Rb2TiF6 (space group P-3m1); r2SCAN+rVV10; density 3.97 g/cm³; energy relative to competing phases -62 meV/atom; atomization energy per atom 4.91 eV atom⁻¹; vs measured: density 3.6 g/cm³
monoclinic AgAuS (space group C2/c, #15); hybrid DFT (HSE06); calculated E_gap 0.98 eV
hexagonal K3S3Sb (space group P63, #173); DFT-PBE; density 2.26 g/cm³; energy relative to competing phases 42 meV/atom; atomization energy per atom 3.03 eV atom⁻¹
monoclinic RuSSn (space group P21/c, #14); DFT-PBE; total magnetic moment per atom 0.00 μB per atom
tetragonal Al4NiSi2Sr (space group P4/mmm, #123); DFT (r2SCAN); shear modulus 62 GPa; Young's modulus 152 GPa
monoclinic CrH2Li (space group C2/m, #12); DFT (r2SCAN); density 2.96 g/cm³; atomization energy per atom 2.58 eV atom⁻¹; DOS at the Fermi level 0.10 per eV per atom
rhombohedral Al3Cr2O12V3 (space group R3, #146); r2SCAN+U; formation energy -2.79 eV atom⁻¹
rhombohedral GaMo2O6V (space group R3, #146); r2SCAN+U+rVV10; largest local moment 1.67 μ_B; saturation magnetization 0.00 T; energy change from FM to the most stable non-FM ordering -195 meV per magnetic atom
tetragonal I3K2Na5O2 (space group I4/mmm, #139); DFT (r2SCAN); density 3.30 g/cm³; energy relative to competing phases 38 meV/atom; atomization energy per atom 2.84 eV atom⁻¹
tetragonal Cu2GaSe4Tl (space group I-4, #82); DFT (r2SCAN); formation energy -0.43 eV atom⁻¹
Sr2Ag2InH4 (space group Immm); DFT (r2SCAN); largest local moment 0.05 μ_B; saturation magnetization 0.03 T; spin polarization ratio at the Fermi energy (absolute value) 17 %
YbBi2O4Br (space group P4/mmm); the Hubbard-I limit (on PBEsol, with multiplets scaled to measurement); charge transfer energy ΔCT from the occupied bands to the 4f shell 3.6 eV; Ln valence from DFT+Hubbard-I 3